Q: What does r2SCAN meta-GGA give for trigonal BaLaPd₂P₂ in P3̄m1?
A: The volume is 23 Å³ per atom.

Task: estimate the HSE06 hybrid DFT result for Li3VS3Se in R3m.
Answer: ρ 1.896 g/cc, mean distance to the closest neighbouring atom 2.267 Å, a-axis lattice constant 8.604 Å, unit-cell parameter c 10.12 Å and mean bond length between the Li site and its 4 nearest neighbours 2.491 Å

Task: estimate the DFT (PBEsol) result for rhombohedral Y₂PtTe in R3m.
Answer: formation enthalpy -1.3 eV/atom

Task: estimate the r2SCAN meta-GGA result for cubic MgScPtAu in F4̄3m (lattice fixed to that of MgScPtCu).
Answer: mean distance to the closest neighbouring atom 2.769 Å and mean bond length between the Au site and its 8 nearest neighbours 2.769 Å

Q: What does PBEsol+DMFT give for orthorhombic Fe₂PtPd in Cmmm?
A: The largest long-lived d-shell local moment in the paramagnetic state is 2.644 Bohr magnetons and the largest instantaneous d-shell magnetic moment is 2.845 Bohr magnetons.

Task: estimate the HSE06 hybrid DFT result for Mg2CdHg4S7 in R3m (+0.5% biaxial strain in the (0001) plane).
Answer: calculated lowest direct band-gap energy E_dir 1.090 eV, energy relative to the unstrained structure 0.403 meV per atom and average of the two in-plane principal stresses (tension taken as positive) 0.517 GPa

Task: estimate the DFT (PBEsol) result for monoclinic Ge₂BiSbSe₅ in Cm (uniaxial [100] strain of -1%).
Answer: energy relative to the unstrained structure 0.510 meV per atom and σ_uniaxial (tensile > 0) -0.637 GPa

Q: What does HSE12 give for SrIr5 in P6/mmm?
A: The DOS within ~0.2 eV of EF is 0.867 states/eV per atom.

Q: What does PET-OMat-S (machine-learned potential) give for monoclinic ordered Sn₀.₂₅Si₀.₇₅O₂ in P2/m?
A: The volume is 9 Å³ per atom.

Task: estimate the r2SCAN+D3(BJ) result for monoclinic InGaAlVAs₄ in Pm (uniaxial [100] strain of +0.8%).
Answer: maximum local spin moment 1.910 Bohr magnetons, energy relative to the unstrained structure 0.408 meV per atom and σ_uniaxial (tensile > 0) 0.685 GPa

Task: estimate the r2SCAN meta-GGA result for monoclinic Sr₆AsN in C2/m.
Answer: lowest zone-center optical phonon frequency (negative if imaginary) 53.14 cm^-1

Q: What does MACE-MPA-0 (machine-learned potential) give for In2Ga3P2As3 in Imm2?
A: The lowest zone-center optical phonon frequency (negative if imaginary) is 52.05 cm^-1.

Q: What does MACE-MPA-0 (machine-learned potential) give for cubic ZrRh₂ in Fd3̄m (remark: without LO-TO splitting)?
A: The top zone-centre optical mode is 305 cm^-1.

Q: What does HSE06 hybrid DFT give for tetragonal TaTiGe in I4/mmm?
A: The C33 is 349.2 GPa, the C44 is 51.99 GPa, the ν (Hill average) is 0.318, the vL (polycrystal) is 5.207 km/s, the transverse acoustic velocity vT in polycrystalline form is 2.688 km/s and the θD^el is 354.9 K.

Task: estimate the HSE06 hybrid DFT result for trigonal NaSnP in P3m1.
Answer: calculated lowest direct band-gap energy E_dir 1.861 eV

Q: What does DFT-LDA give for tetragonal ZrGa₂Si in P4/mmm?
A: The formation enthalpy is -0.4 eV/atom.

Task: estimate the r2SCAN+rVV10 result for 1T-HfS₂ in P3̄m1 (uniaxial [11̄00] strain of +2%).
Answer: volume 23 Å³ per atom

Task: estimate the optPBE-vdW result for cubic NiSi₂ in Fm3̄m ((110)-plane biaxial strain: +1.5%).
Answer: calculated band-gap energy 0.0 eV

Measurements on TiGe2 (Fddd) find a = 8.618, b = 5.037, c = 8.796 Å (powder XRD, on the paper's own axes) and a density of 6.69 g/cm³ (TiSi2 type, X-ray).
Q: What does r2SCAN meta-GGA give for TiSi2-type TiGe₂?
A: The a-axis lattice constant is 5.045 Å, the unit cell dimension b is 8.626 Å, the unit-cell parameter c is 8.732 Å, the ρ is 6.752 g/cc, the mean distance to the closest neighbouring atom is 2.617 Å and the shortest Ti–neighbor distance in the first coordination shell is 2.617 Å.

Task: estimate the DFT (PBEsol) result for monoclinic LiAgAl₂TeSe₃ in Cm (remark: doubtful).
Answer: orientationally averaged electronic relative permittivity εr,∞ 6.523 and polarization-averaged long-wavelength refractive index 2.554

Q: What does DFT-LDA give for ZrWMo2 in Fm-3m?
A: The volume is 16 Å³ per atom.

Task: estimate the DFT-LDA result for CaY2Cu in P4/mmm.
Answer: formation enthalpy 0.0 eV/atom

Experiment gives MgF2 (P42/mnm) a thermal conductivity of 15 W/(m K) (293 K).
Task: estimate the DFT (PBEsol) result for alpha-PbO2-type MgF₂.
Answer: lowest zone-center optical phonon frequency (negative if imaginary) 140.6 cm^-1, mean κ_lat (T = 300 K) 12.77 W/m·K and orientation-averaged phonon thermal conductivity at 300 K for isotopically pure material 12.90 W/m·K

Q: What does r2SCAN meta-GGA give for CaGeO₃ perovskite in Pnma ((100)-plane biaxial strain: -2.25%)?
A: The lowest zone-center optical phonon frequency (negative if imaginary) is 155.3 cm^-1, the orientationally averaged electronic relative permittivity εr,∞ is 4.001 and the polarization-averaged long-wavelength refractive index is 2.000.